Calculated properties

With PET-OMAD-S (machine-learned potential), we obtain for CHf2NNb2 (Cmmm) a min. optical phonon freq. at Γ (imag. as negative) of 59.14 1/cm.
With GGA-PBEsol, we obtain for As12Mg4P6S (I-43m) an enthalpy of formation of 0.06 eV/atom.
Calculations on Li2Se5Sr2Th (C2/m) (on the lattice of Sr2ThLi2S5) with GGA-PBEsol yield a min. optical phonon freq. at Γ (imag. as negative) of 65.03 1/cm.
Calculations on AlCuMg (Imma) with r²SCAN yield an a-axis length of 5.132 Å, a unit cell dimension b of 5.209 Å, a c lattice constant of 6.988 Å, a calculated density of 4.083 g cm⁻³, an average nearest-neighbour interatomic distance of 2.645 Å and a Cu–neighbour distance averaged over the 12 closest atoms of 2.765 Å.
With GGA-PBEsol, we obtain for BiI6In2Rb (R3) a CBM effective mass of 0.99 m_0.
With GGA-PBEsol, we obtain for Ca4MgTe5 (Immm) a static relative permittivity of 20.0.
With HSE06, we obtain for RhIr2 (P-3m1) a theoretical electronic band gap of 0.00 eV.
With HSE06, we obtain for CuPt-ordered GaInP2 (R3m) (remark: doubtful: it includes the strain energy of another functional's geometry) an energy relative to the P-4m2 phase of 11.70 meV per atom.
With HSE06, we obtain for BaVBiO6 (P312) a theoretical direct gap Eg,dir of 2.252 eV.
With PET-MAD-S 1.6 (machine-learned potential), we obtain for Ag2B (Immm) a GH of 21.89 GPa, an isotropic Young's modulus in the Voigt–Reuss–Hill (VRH) scheme of 61.25 GPa, a maximum zone-centre vibrational frequency of the computational cell of 300.1 1/cm, a Voigt-Reuss-Hill Poisson ratio ν_VRH of 0.399, a polycrystalline longitudinal elastic wave velocity vl of 3.902 km/s and a shear sound speed (polycrystalline) of 1.601 km/s.
With r²SCAN+SOC, we obtain for CdHg2Te4Zn (Pm) (remark: doubtful: it includes the strain energy of another functional's geometry) an enthalpy of formation of -0.37 eV/atom.
Calculations on Ta2ZnAl (Amm2) (+1% biaxial strain in the (001) plane) with PET-MAD-S 1.6 (machine-learned potential) (remark: without LO-TO splitting) yield a highest-frequency Γ mode without LO–TO splitting of 381 1/cm.
With CHGNet 0.3.0+D3(BJ) (machine-learned potential), we obtain for In3NaP2Te2 (P-4m2) (-2% biaxial strain in the (001) plane) an average volume per atom of 30.8 A^3/atom.
With HSE06, we obtain for KCuC2 (P4/mmm) an average volume per atom of 23.0 A^3/atom. Measurements on KCuC2 (P42/mmc) find a volume of 22.92 Å³/atom (diffraction).
With SevenNet-l3i5 (machine-learned potential), we obtain for Ga2SeSi (I-42d) a GH of 19.07 GPa, an isotropic Young's modulus in the Voigt–Reuss–Hill (VRH) scheme of 51.80 GPa, an elastic modulus C11 of 83.66 GPa, an elastic modulus C12 of 54.49 GPa, an elastic modulus C13 of 48.27 GPa and an elastic modulus C33 of 79.90 GPa.
With r²SCAN+SOC, we obtain for MoN2Ta (P-6) an enthalpy of formation of -0.87 eV/atom.
With HSEsol, we obtain for BaGaZn (P63/mmc) (on the lattice of SrZnGa) (remark: doubtful: it relaxed to a cell whose proportions differ from the given one's by over 8%; without LO-TO splitting) a highest-frequency Γ mode without LO–TO splitting of 198 1/cm.
Calculations on WMo2Cr (P4/mmm) with r²SCAN (remark: without LO-TO splitting) yield a highest-frequency Γ mode without LO–TO splitting of 271 1/cm.
With PBEsol+SOC, we obtain for Cs3ClBr2 (P-3m1) an average volume per atom of 44.6 A^3/atom.
With PET-OMat-S (machine-learned potential), we obtain for hexagonal GaInO3 (P63/mmc) an average volume per atom of 12.0 A^3/atom. When GaInO3 (P63/mmc) is measured, the volume is 11.42 Å³/atom (diffraction).
With PET-OMat-S (machine-learned potential), we obtain for Li3O4U (I4/mmm) (+3% uniaxial strain along [100]) an average volume per atom of 10.8 A^3/atom.
Calculations on Co3IrNb4 (I4/mmm) with LDA yield a mean density of states in a window of roughly ±0.2 eV centred on EF of 0.917 states/eV per atom.
With r²SCAN, we obtain for Pb3STe3Zn (R3m) an average volume per atom of 36.6 A^3/atom.
With HSE06, we obtain for La3N2S (C2/m) a theoretical electronic band gap of 0.00 eV.